monoclinic Ge1 O8 Si2 Sn1 in Pm, -2% biaxial strain in the (010) plane / rigid-ion Morse (force field) / volume per atom: 9.3 Å³/atom
monoclinic Ge1 Hf1 Nb3 Si3 in Pm / MACE-MPA-0 (machine-learned potential) / volume per atom: 16.1 Å³/atom
monoclinic Al1 Au1 B7 Ru3 in Pm / PBEsol / volume per atom: 10.1 Å³/atom
rhombohedral Bi1 Na1 O2 in R-3m, +3% biaxial strain in the (10-10) plane / SevenNet-0+D3(BJ) (machine-learned potential) / volume per atom: 15.6 Å³/atom; vs observed: unstrained Bi1 Na1 O2 (C2/c): volume 15.60 Å³/atom (diffraction)
MgZnO2 in R-3m, +2% biaxial strain in the (0001) plane / PBEsol / volume per atom: 9.8 Å³/atom
trigonal Mg1 O5 Zn4 in P3m1, P3m1 order with 20% unlike pairs / rigid-ion Morse (force field) / volume per atom: 11.7 Å³/atom
monoclinic Co1 Ni2 Pt3 in C2/m / EAM (force field) / volume per atom: 12.7 Å³/atom
cubic Laves phase CaAl2 / SevenNet-l3i5 (machine-learned potential) / volume per atom: 21.5 Å³/atom; vs observed: volume 21.49 Å³/atom (diffraction)
MoNbAl4 in P2, at 5 GPa / CHGNet 0.3.0 (machine-learned potential) / volume per atom: 15.2 Å³/atom
orthorhombic B1 Re3 in Cmcm / WC / volume per atom: 12.3 Å³/atom; vs observed: volume 12.21 Å³/atom (diffraction)
MoWO5 in Amm2 / PBE / volume per atom: 13.5 Å³/atom
fluorite-type silicon dioxide in Fm-3m / PBE / volume per atom: 8.0 Å³/atom; vs observed: SiO2 (P3221): volume 13.03 Å³/atom (diffraction)
orthorhombic Cd1 Mg1 O4 Zn2 in Imm2 / PBE+D3 (remark: doubtful: the cells may differ in a second way, such as a distortion that only some of them made, so their differences needn't come from the stated change) / volume per atom: 10.9 Å³/atom
cubic Pt2 Th1 in Fd-3m / MACE-MPA-0 (machine-learned potential) / volume per atom: 20.0 Å³/atom
cubic Ag1 Ru2 Ta1 in Fm-3m / PET-OMat-S (machine-learned potential) / volume per atom: 15.7 Å³/atom
rock-salt lanthanum monoantimonide / vdW-DF2 / volume per atom: 38.2 Å³/atom; vs observed: volume 33.93 Å³/atom (diffraction)
tetragonal N6 Sc5 Y1 in P4/mmm / r2SCAN / volume per atom: 12.1 Å³/atom
triclinic Mg1 O4 Zn3 in P1, Cm order with 42% unlike pairs / PBE / volume per atom: 12.3 Å³/atom
orthorhombic Nb1 Se5 Ta1 in Cmcm / PBE / volume per atom: 40.1 Å³/atom
orthorhombic Cd1 Hg1 Se3 Zn1 in Imm2 / PET-OMat-S (machine-learned potential) / volume per atom: 28.0 Å³/atom
BaLaZr2O6 in Fm-3m / SevenNet-0 (machine-learned potential) / volume per atom: 15.1 Å³/atom
monoclinic C1 Cr1 N1 Ti1 in Cm, +1% biaxial strain in the (001) plane / MACE-MPA-0 (machine-learned potential) / volume per atom: 8.9 Å³/atom
tetragonal As1 Cr2 in P4/nmm / LDA / volume per atom: 12.3 Å³/atom; vs observed: volume 13.64 Å³/atom (diffraction)
hexagonal zinc(II) selenide / PBE / volume per atom: 23.7 Å³/atom; vs observed: volume 22.39 Å³/atom (diffraction)
orthorhombic Hf2 Y1 Zr1 in Pmm2, +3.6% uniaxial strain along [001] / revPBE / volume per atom: 25.6 Å³/atom
tetragonal Hg1 I4 Zn1 in P-4m2, -1.2% biaxial strain in the (001) plane / PBE+D3(BJ) / volume per atom: 37.4 Å³/atom
orthorhombic Hg1 Se4 Te1 Zn4 in Imm2 / PBE / volume per atom: 26.1 Å³/atom
cubic Ag1 Er1 Ni4 in F-43m, -1% biaxial strain in the (001) plane / PET-OMat-S (machine-learned potential) / volume per atom: 13.8 Å³/atom
monoclinic Ag2 Au1 Cu2 In7 in P2, at 6 GPa / r2SCAN / volume per atom: 19.1 Å³/atom
zinc-blende SiGe / SCAN / volume per atom: 21.3 Å³/atom
cubic dipotassium hexachlorotungstate (K2WCl6) in Fm-3m / r2SCAN / volume per atom: 26.1 Å³/atom
monoclinic Br2 Cl3 F3 in Cm, +0.75% biaxial strain in the (001) plane / LDA (remark: doubtful: it relaxed to a cell whose proportions differ from the given one's by over 8%) / volume per atom: 19.8 Å³/atom